Crystal & Space group & System & Functional & Remark & Result & lab value \\
\hline
1T-HfS$_2$ & P$\bar{3}$m1, no. 164 & +3% biaxial strain in the (0001) plane, other dimensions held & PBE+D3(BJ) & without LO-TO splitting & top zone-centre optical mode 315 cm^-1 & unstrained HfS2 (1T, P-3m1): highest zone-centre phonon 340.2 cm⁻¹ (300 K, Raman scattering) \\
N$_5$NbZr$_4$ & R$\bar{3}$m, no. 166 & - & PET-OMAD-S (machine-learned potential) & - & formation energy per atom -1.8 eV/atom & - \\
pyrochlore Hg$_2$Nb$_2$O$_7$ & - & +1% biaxial strain in the (001) plane & DFT-PBE & - & softest optical mode frequency at q = 0 (negative if unstable) -119.5 cm^-1 & - \\
InSe & - & free-standing 2D crystal & DFT-r2SCAN & - & E$_{vac}$ − E$_{CBM}$ 4.2 eV & - \\
Ge$_2$N$_4$Sn & Imma, no. 74 & +1% biaxial strain in the (001) plane & r2SCAN+rVV10 & - & m$_h$* (harmonic average over directions) 0.705 m₀; E(ε) − E(0) 2.601 meV per atom; average in-plane stress (tensile positive) 3.724 GPa & - \\
CaO$_6$SrTiZr & P4/n, no. 85 & -1.2% uniaxial strain along [110] & DFT-PBE & - & theoretical band-gap energy 2.8 eV & - \\
Zn4SSeTe2 & P-42m & - & GLLB-SC & - & electron effective mass m* 0.13 m₀ & - \\
Sb4S3Te3 & C2/m & at 1 GPa & PBE+D3(BJ) & - & cell length a 19.88 angstrom; b-axis length 4.049 angstrom; cell length c 6.857 angstrom; theoretical density 5.832 g/cm³; nearest-neighbor distance averaged over all atoms 2.763 angstrom; shortest Sb–neighbor distance in the first coordination shell 2.596 angstrom & - \\
MnPtIn & P63/mmc & - & DFT-r2SCAN & - & theoretical band-gap energy 0.0 eV & - \\
C$_4$Hf$_3$Zr & P4/mmm, no. 123 & on the lattice of Hf3TiC4 & r2SCAN+SOC & - & DOS near E$_F$ (about ±0.2 eV) 0.114 states/eV per atom & - \\
As$_6$SSe$_4$Te$_4$ & - & free-standing 2D crystal, on the lattice of Sb6SSe4Te4 & DFT (LDA) & doubtful: a control may not isolate what it is meant to, or may not be quite as described & theoretical direct band gap 1.022 eV & - \\
cubic perovskite BaO$_3$Zr & - & -1.5% biaxial strain in the (001) plane & DFT-PBE & - & softest optical mode frequency at q = 0 (negative if unstable) 87.50 cm^-1; one-third of the trace of the high-frequency dielectric tensor 4.873 & unstrained BaO3Zr (Pm-3m): electronic permittivity 4 \\
H$_6$Mg$_2$Os & Fm$\bar{3}$m, no. 225 & - & DFT-PBE & - & average volume per atom 8 Å³/atom & - \\
AsGaIn$_3$N$_3$ & P3m1, no. 156 & +3% shear strain between [0001] and [11-20] & GFN1-xTB (tight binding) & - & E(ε) − E(0) 0.710 meV per atom; shearing stress (τ) 0.419 GPa & - \\
PbTiO2Se & P4/mmm & on the lattice of PbTiO2S & DFT-r2SCAN & doubtful & DOS near E$_F$ (about ±0.2 eV) 0.056 states/eV per atom & - \\
CdO$_2$Sn & P4mm, no. 99 & on the lattice of MgSnO2 & PBE+D3(BJ) & - & electron effective mass m* 0.33 m₀ & - \\
Pb6SnS7 & R-3m & at 3 GPa & DFT-PBE & - & volume change -4.970 % & - \\
O$_6$SnWYb & P4mm, no. 99 & - & DFT-r2SCAN & - & formation energy per atom -2.4 eV/atom & - \\
AgBr$_2$K & P$\bar{3}$m1, no. 164 & -1.5% biaxial strain in the (0001) plane & DFT-PBEsol & without LO-TO splitting & top zone-centre optical mode 152 cm^-1 & - \\
wurtzite ZnS & P63mc & - & DFT-PBE & - & energy per atom referenced to the P3m1 structure 2.45 meV per atom & - \\
AlIn$_4$GaTe$_6$ & - & 2D sheet & DFT-PBE & - & nearest-neighbor distance averaged over all atoms 2.716 angstrom; geometric thickness (center to center of the outermost atoms) 5.387 angstrom; cell length a 7.455 angstrom; avg. NN distance at the Te site (3 neighbors) 2.826 angstrom & - \\
SiSe2 & Ibam & - & HSE06@PBE & - & theoretical direct band gap 2.700 eV & - \\
ISbSe & Pnma, no. 62 & -0.5% uniaxial strain along [100] & PBEsol+D3(BJ) & doubtful: it includes the strain energy of another functional's geometry & E(ε) − E(0) -0.864 meV per atom & - \\
Cu2SnF6 & P-31m & - & SevenNet-0 (machine-learned potential) & - & softest optical mode frequency at q = 0 (negative if unstable) 64.06 cm^-1 & - \\